r2SCAN predicts that Fe5Pd7 (P4/mmm, No. 123) has a mean linear thermal expansion coefficient at 300 K within the full quasi-harmonic approximation (r2SCAN) of 15.1 ppm/°C and a percentage of the positive CTE contribution offset by negative-Grüneisen modes at 300 K (r2SCAN) of 0.00 %.

r2SCAN gives Cu4TiTe4 (I-42m, No. 121) a mean linear thermal expansion coefficient at 300 K within the full quasi-harmonic approximation (r2SCAN) of 15.8 ppm/°C and a percentage of the positive CTE contribution offset by negative-Grüneisen modes at 300 K (r2SCAN) of 2 %.

r2SCAN gives Hf3BN2 (Cmcm, No. 63) a mean linear thermal expansion coefficient at 300 K within the full quasi-harmonic approximation (r2SCAN) of 6.3 ppm/°C and a percentage of the positive CTE contribution offset by negative-Grüneisen modes at 300 K (r2SCAN) of 0.00 %.

r2SCAN+rVV10 predicts that VTe4 (P4/mcc, No. 124) has a mean linear thermal expansion coefficient at 300 K within the full quasi-harmonic approximation (r2SCAN) of 13.8 ppm/°C and a percentage of the positive CTE contribution offset by negative-Grüneisen modes at 300 K (r2SCAN) of 1 %.

r2SCAN gives tetragonal diplatinum silicide a mean linear thermal expansion coefficient at 300 K within the full quasi-harmonic approximation (r2SCAN) of 8.6 ppm/°C and a percentage of the positive CTE contribution offset by negative-Grüneisen modes at 300 K (r2SCAN) of 0.00 %.

r2SCAN+rVV10 predicts that La2InTe (Cmcm, No. 63) has a mean linear thermal expansion coefficient at 300 K within the full quasi-harmonic approximation (r2SCAN) of 11.4 ppm/°C and a percentage of the positive CTE contribution offset by negative-Grüneisen modes at 300 K (r2SCAN) of 0.00 %.

r2SCAN gives BiCdO3 (R3, No. 146) a mean linear thermal expansion coefficient at 300 K within the full quasi-harmonic approximation (r2SCAN) of 8.6 ppm/°C and a percentage of the positive CTE contribution offset by negative-Grüneisen modes at 300 K (r2SCAN) of 3 %.

r2SCAN predicts that Pr4CoNi (Pmc21, No. 26) has a mean linear thermal expansion coefficient at 300 K within the full quasi-harmonic approximation (r2SCAN) of 11.1 ppm/°C, a percentage of the positive CTE contribution offset by negative-Grüneisen modes at 300 K (r2SCAN) of 1 % and a thermal mismatch stress per kelvin on silicon (r2SCAN thermal expansion) of 0.56 MPa/K.

r2SCAN predicts that magnesium aluminum oxide spinel (Fd-3m, No. 227) has a mean linear thermal expansion coefficient at 300 K within the full quasi-harmonic approximation (r2SCAN) of 5.8 ppm/°C and a percentage of the positive CTE contribution offset by negative-Grüneisen modes at 300 K (r2SCAN) of 2 %. When MgAl2O4 (Fd-3m) is measured, the linear thermal expansion coefficient is 8.8 10⁻⁶/K (spinel).

r2SCAN predicts that HfNb3C4 (R-3m, No. 166) has a mean linear thermal expansion coefficient at 300 K within the full quasi-harmonic approximation (r2SCAN) of 6.5 ppm/°C and a percentage of the positive CTE contribution offset by negative-Grüneisen modes at 300 K (r2SCAN) of 0.00 %.

r2SCAN predicts that L12 Ni3Ge (Pm-3m, No. 221) has a mean linear thermal expansion coefficient at 300 K within the full quasi-harmonic approximation (r2SCAN) of 13.2 ppm/°C and a percentage of the positive CTE contribution offset by negative-Grüneisen modes at 300 K (r2SCAN) of 0.00 %.

r2SCAN+rVV10 predicts that Dy3SnSe2 (Immm, No. 71) has a mean linear thermal expansion coefficient at 300 K within the full quasi-harmonic approximation (r2SCAN) of 11.6 ppm/°C, a percentage of the positive CTE contribution offset by negative-Grüneisen modes at 300 K (r2SCAN) of 0.00 % and an E·⟨α_L⟩² (⟨α_L⟩ from vdW-corrected r2SCAN at T = 300 K) of 14.0 J/(m³ K²).

r2SCAN+rVV10 predicts that CdIn4Sb4S (R3m, No. 160) has a mean linear thermal expansion coefficient at 300 K within the full quasi-harmonic approximation (r2SCAN) of 5.9 ppm/°C, a percentage of the positive CTE contribution offset by negative-Grüneisen modes at 300 K (r2SCAN) of 33 %, a largest principal thermal expansion coefficient at 300 K calculated with r2SCAN of 6.2 ppm/°C, a minimum principal CTE α_min at 300 K (r2SCAN) of 4.5 ppm/°C and a lowest axial thermal expansivity at 300 K from DFT using r2SCAN with dispersion of 4.5 ppm/°C.

r2SCAN predicts that ZrGeSi (Cmcm, No. 63) has a mean linear thermal expansion coefficient at 300 K within the full quasi-harmonic approximation (r2SCAN) of 9.9 ppm/°C and a percentage of the positive CTE contribution offset by negative-Grüneisen modes at 300 K (r2SCAN) of 0.00 %.

r2SCAN predicts that Th3N4 (thorium(IV) nitride) (R-3m, No. 166) has a mean linear thermal expansion coefficient at 300 K within the full quasi-harmonic approximation (r2SCAN) of 8.5 ppm/°C and a percentage of the positive CTE contribution offset by negative-Grüneisen modes at 300 K (r2SCAN) of 1 %.

r2SCAN predicts that Y3InN2 (P63/mmc, No. 194) has a mean linear thermal expansion coefficient at 300 K within the full quasi-harmonic approximation (r2SCAN) of 9.2 ppm/°C and a percentage of the positive CTE contribution offset by negative-Grüneisen modes at 300 K (r2SCAN) of 0.00 %.

r2SCAN gives Cd2MnTe3 (P3m1) a mean linear thermal expansion coefficient at 300 K within the full quasi-harmonic approximation (r2SCAN) of 5.5 ppm/°C and a percentage of the positive CTE contribution offset by negative-Grüneisen modes at 300 K (r2SCAN) of 49 %.

r2SCAN gives D023-ZrGa3 a mean linear thermal expansion coefficient at 300 K within the full quasi-harmonic approximation (r2SCAN) of 14.7 ppm/°C and a percentage of the positive CTE contribution offset by negative-Grüneisen modes at 300 K (r2SCAN) of 0.00 %.

r2SCAN gives MnFeSi2 (P21, No. 4) a mean linear thermal expansion coefficient at 300 K within the full quasi-harmonic approximation (r2SCAN) of 11.6 ppm/°C and a percentage of the positive CTE contribution offset by negative-Grüneisen modes at 300 K (r2SCAN) of 0.00 %.

r2SCAN gives beta-gallia (C2/m, No. 12) a mean linear thermal expansion coefficient at 300 K within the full quasi-harmonic approximation (r2SCAN) of 5.4 ppm/°C, a percentage of the positive CTE contribution offset by negative-Grüneisen modes at 300 K (r2SCAN) of 4 %, a minimum principal CTE α_min at 300 K (r2SCAN) of 3.8 ppm/°C and a largest principal thermal expansion coefficient at 300 K calculated with r2SCAN of 6.2 ppm/°C. In experiments on it, the linear thermal expansion coefficient is 3.65 10⁻⁶/K (295 K, powder X-ray diffraction).

r2SCAN+rVV10 predicts that AgIn3As2S2 (P-4m2, No. 115) has a mean linear thermal expansion coefficient at 300 K within the full quasi-harmonic approximation (r2SCAN) of 3.7 ppm/°C, a percentage of the positive CTE contribution offset by negative-Grüneisen modes at 300 K (r2SCAN) of 55 %, a largest principal thermal expansion coefficient at 300 K calculated with r2SCAN of 3.9 ppm/°C, a minimum principal CTE α_min at 300 K (r2SCAN) of 3.1 ppm/°C and a lowest axial thermal expansivity at 300 K from DFT using r2SCAN with dispersion of 3.1 ppm/°C.

r2SCAN gives chalcopyrite zinc silicon arsenide a mean linear thermal expansion coefficient at 300 K within the full quasi-harmonic approximation (r2SCAN) of 6.7 ppm/°C and a percentage of the positive CTE contribution offset by negative-Grüneisen modes at 300 K (r2SCAN) of 3 %.

r2SCAN predicts that LaCoNiAs2 (I-4m2, No. 119) has a mean linear thermal expansion coefficient at 300 K within the full quasi-harmonic approximation (r2SCAN) of 11.9 ppm/°C, a percentage of the positive CTE contribution offset by negative-Grüneisen modes at 300 K (r2SCAN) of 0.00 % and a thermal mismatch stress per kelvin on silicon (r2SCAN thermal expansion) of 1.59 MPa/K.

r2SCAN gives SmAlO3 (Pnma) a mean linear thermal expansion coefficient at 300 K within the full quasi-harmonic approximation (r2SCAN) of 6.9 ppm/°C and a percentage of the positive CTE contribution offset by negative-Grüneisen modes at 300 K (r2SCAN) of 0.00 %.